[DFT-PBEsol] AlAg2Sr (#160): C13 = 21.91 GPa, C33 = 61.49 GPa, C44 = 6.14 GPa, free-carrier plasma energy averaged over all directions = 5.711 eV, Drude ħω_p (ab-plane component) = 6.757 eV, ħω_p,c = 2.555 eV
[DFT-PBEsol] GaLu2Te (#166): C13 = 52.96 GPa, C33 = 112.5 GPa, C44 = 61.61 GPa, free-carrier plasma energy averaged over all directions = 3.643 eV, Drude ħω_p (ab-plane component) = 4.120 eV, ħω_p,c = 2.425 eV
[DFT (LDA)] In2Ba (#191): C13 = 25.61 GPa, C33 = 32.66 GPa, C44 = 21.20 GPa, Poisson's ratio (Voigt–Reuss–Hill average) = 0.259, longitudinal wave velocity of the polycrystalline aggregate = 3.215 km/s, polycrystalline shear wave velocity = 1.833 km/s
[DFT-PBEsol] Tl2Se5 (#87): C13 = 11.12 GPa, C33 = 63.01 GPa, C44 = 6.34 GPa, Poisson's ratio (Voigt–Reuss–Hill average) = 0.252, longitudinal wave velocity of the polycrystalline aggregate = 2.301 km/s, polycrystalline shear wave velocity = 1.326 km/s
[DFT-PBEsol] AuAg2Zn (P4/mmm): C13 = 114.4 GPa, C33 = 159.1 GPa, C44 = 44.61 GPa, Poisson's ratio (Voigt–Reuss–Hill average) = 0.385, longitudinal wave velocity of the polycrystalline aggregate = 3.744 km/s, polycrystalline shear wave velocity = 1.618 km/s
[DFT-PBEsol] Zn4CdMg3Te8 (#156): C13 = 27.50 GPa, C33 = 77.47 GPa, C44 = 13.06 GPa, Poisson's ratio (Voigt–Reuss–Hill average) = 0.330, longitudinal wave velocity of the polycrystalline aggregate = 3.596 km/s, polycrystalline shear wave velocity = 1.810 km/s
[DFT-r2SCAN] SrPb2S3 (#164): C13 = 42.20 GPa, C33 = 86.21 GPa, C44 = 44.96 GPa, Poisson's ratio (Voigt–Reuss–Hill average) = 0.261, longitudinal wave velocity of the polycrystalline aggregate = 4.025 km/s, polycrystalline shear wave velocity = 2.288 km/s
[DFT-PBEsol] CaMg2Se3 (P-3m1): C13 = 36.67 GPa, C33 = 110.3 GPa, C44 = 41.86 GPa, Poisson's ratio (Voigt–Reuss–Hill average) = 0.236, longitudinal wave velocity of the polycrystalline aggregate = 5.216 km/s, polycrystalline shear wave velocity = 3.067 km/s
[DFT-HSE06] AlZnPdBa (#160): C13 = 13.44 GPa, C33 = 80.94 GPa, C44 = 4.24 GPa, Poisson's ratio (Voigt–Reuss–Hill average) = 0.350, longitudinal wave velocity of the polycrystalline aggregate = 3.590 km/s, polycrystalline shear wave velocity = 1.726 km/s
[DFT-PBEsol] Hf2OSe (#160): C13 = 155.3 GPa, C33 = 225.8 GPa, C44 = 85.09 GPa, free-carrier plasma energy averaged over all directions = 4.912 eV, Drude ħω_p (ab-plane component) = 4.989 eV, bulk resistivity × MFP, directional mean = 12.67 10⁻¹⁶ Ω m²
[HSE12s] SnCuHf2 (#123): C13 = 96.30 GPa, C33 = 161.0 GPa, C44 = 84.43 GPa, Poisson's ratio (Voigt–Reuss–Hill average) = 0.316, longitudinal wave velocity of the polycrystalline aggregate = 3.937 km/s, polycrystalline shear wave velocity = 2.040 km/s
[DFT-PBEsol] ordered ZnSe0.4Te0.6 (#119): C13 = 44.44 GPa, C33 = 75.13 GPa, C44 = 34.10 GPa, Poisson's ratio (Voigt–Reuss–Hill average) = 0.300, longitudinal wave velocity of the polycrystalline aggregate = 3.990 km/s, polycrystalline shear wave velocity = 2.131 km/s
[DFT-HSE06] Sn2LiNaCl6 (#146): C13 = 3.22 GPa, C33 = 11.38 GPa, C44 = 3.83 GPa, Poisson's ratio (Voigt–Reuss–Hill average) = 0.282, longitudinal wave velocity of the polycrystalline aggregate = 2.263 km/s, polycrystalline shear wave velocity = 1.246 km/s
[DFT-HSE06] AgHfSc2 (#123): C13 = 59.13 GPa, C33 = 113.1 GPa, C44 = 54.03 GPa, Poisson's ratio (Voigt–Reuss–Hill average) = 0.287, longitudinal wave velocity of the polycrystalline aggregate = 4.281 km/s, polycrystalline shear wave velocity = 2.341 km/s
[DFT-PBEsol] AlRhRuTa (#119): C13 = 204.1 GPa, C33 = 329.3 GPa, C44 = 115.5 GPa, free-carrier plasma energy averaged over all directions = 4.473 eV, Drude ħω_p (ab-plane component) = 1.693 eV, ħω_p,c = 7.368 eV
[DFT-PBEsol] CdPb4S5 (#166): C13 = 50.25 GPa, C33 = 91.44 GPa, C44 = 37.00 GPa, Poisson's ratio (Voigt–Reuss–Hill average) = 0.316, longitudinal wave velocity of the polycrystalline aggregate = 3.658 km/s, polycrystalline shear wave velocity = 1.899 km/s
[DFT-HSE06] BaYPt2 (P4/mmm): C13 = 39.19 GPa, C33 = 132.6 GPa, C44 = 18.50 GPa, Poisson's ratio (Voigt–Reuss–Hill average) = 0.324, longitudinal wave velocity of the polycrystalline aggregate = 3.152 km/s, polycrystalline shear wave velocity = 1.609 km/s
[DFT-PBEsol] trigonal BaSi2 (P-3m1): C13 = 34.28 GPa, C33 = 79.64 GPa, C44 = 53.93 GPa, Poisson's ratio (Voigt–Reuss–Hill average) = 0.219, longitudinal wave velocity of the polycrystalline aggregate = 5.032 km/s, polycrystalline shear wave velocity = 3.017 km/s; vs experimental value: BaSi2 (Pnma): longitudinal speed of sound = 4.1 km/s (measured sound velocity)
[SOGGA11] InNbMg2 (#123): C13 = 33.12 GPa, C33 = 124.2 GPa, C44 = 48.63 GPa, Poisson's ratio (Voigt–Reuss–Hill average) = 0.220, longitudinal wave velocity of the polycrystalline aggregate = 5.026 km/s, polycrystalline shear wave velocity = 3.013 km/s
[AM05] In2Ir (#123): C13 = 83.70 GPa, C33 = 222.8 GPa, C44 = 34.97 GPa, Poisson's ratio (Voigt–Reuss–Hill average) = 0.314, longitudinal wave velocity of the polycrystalline aggregate = 3.870 km/s, polycrystalline shear wave velocity = 2.015 km/s
[DFT-PBEsol] AuYSe2 (#166): C13 = 50.31 GPa, C33 = 173.3 GPa, C44 = 1.39 GPa, Poisson's ratio (Voigt–Reuss–Hill average) = 0.432
[DFT-PBEsol] AuSn2Sb (R-3m): C13 = 62.74 GPa, C33 = 86.16 GPa, C44 = 44.78 GPa, free-carrier plasma energy averaged over all directions = 7.686 eV, ħω_p,c = 7.890 eV, bulk resistivity × MFP, directional mean = 10.46 10⁻¹⁶ Ω m²
[DFT-HSE06] BeCs4Sb2 (#166): C13 = 4.87 GPa, C33 = 27.52 GPa, C44 = 3.20 GPa, Poisson's ratio (Voigt–Reuss–Hill average) = 0.318, longitudinal wave velocity of the polycrystalline aggregate = 2.168 km/s, polycrystalline shear wave velocity = 1.119 km/s
[HISS] MgPt2Al (P4/mmm): C13 = 119.1 GPa, C33 = 244.9 GPa, C44 = 84.25 GPa, Poisson's ratio (Voigt–Reuss–Hill average) = 0.285, longitudinal wave velocity of the polycrystalline aggregate = 4.685 km/s, polycrystalline shear wave velocity = 2.567 km/s
[DFT-PBEsol] AgPt2Hf (#139): C13 = 177.2 GPa, C33 = 321.8 GPa, C44 = 114.4 GPa, free-carrier plasma energy averaged over all directions = 4.859 eV, Drude ħω_p (ab-plane component) = 4.191 eV, ħω_p,c = 5.976 eV
[AM05] Sc2N (#164): C13 = 30.89 GPa, C33 = 191.4 GPa, C44 = 4.56 GPa, Poisson's ratio (Voigt–Reuss–Hill average) = 0.357
[DFT-PBEsol] Zr3La (#123): C13 = 53.71 GPa, C33 = 84.61 GPa, C44 = 40.76 GPa, free-carrier plasma energy averaged over all directions = 5.348 eV, ħω_p,c = 4.761 eV, bulk resistivity × MFP, directional mean = 8.067 10⁻¹⁶ Ω m²
[DFT-HSE06] GaAlPdBa (#160): C13 = 21.07 GPa, C33 = 76.21 GPa, C44 = 11.94 GPa, Poisson's ratio (Voigt–Reuss–Hill average) = 0.318, longitudinal wave velocity of the polycrystalline aggregate = 3.877 km/s, polycrystalline shear wave velocity = 2.004 km/s
[DFT-PBEsol] ZnSnMg4O6 (#164): C13 = 80.25 GPa, C33 = 321.8 GPa, C44 = 46.80 GPa, median optical transition energy = 3.542 eV, Poisson's ratio (Voigt–Reuss–Hill average) = 0.297, longitudinal wave velocity of the polycrystalline aggregate = 6.954 km/s
[DFT-r2SCAN] CsBiS2 (R3m): C13 = 24.60 GPa, C33 = 77.04 GPa, C44 = 20.40 GPa, Poisson's ratio (Voigt–Reuss–Hill average) = 0.275, longitudinal wave velocity of the polycrystalline aggregate = 3.522 km/s, polycrystalline shear wave velocity = 1.961 km/s
[DFT-HSE06] CuHf (#129): C13 = 101.5 GPa, C33 = 186.3 GPa, C44 = 65.98 GPa, Poisson's ratio (Voigt–Reuss–Hill average) = 0.294, longitudinal wave velocity of the polycrystalline aggregate = 4.187 km/s, polycrystalline shear wave velocity = 2.263 km/s
[DFT-PBEsol] Cs2Na2HgAs2 (R-3m): C13 = 10.65 GPa, C33 = 26.06 GPa, C44 = 2.67 GPa, longitudinal wave velocity of the polycrystalline aggregate = 2.210 km/s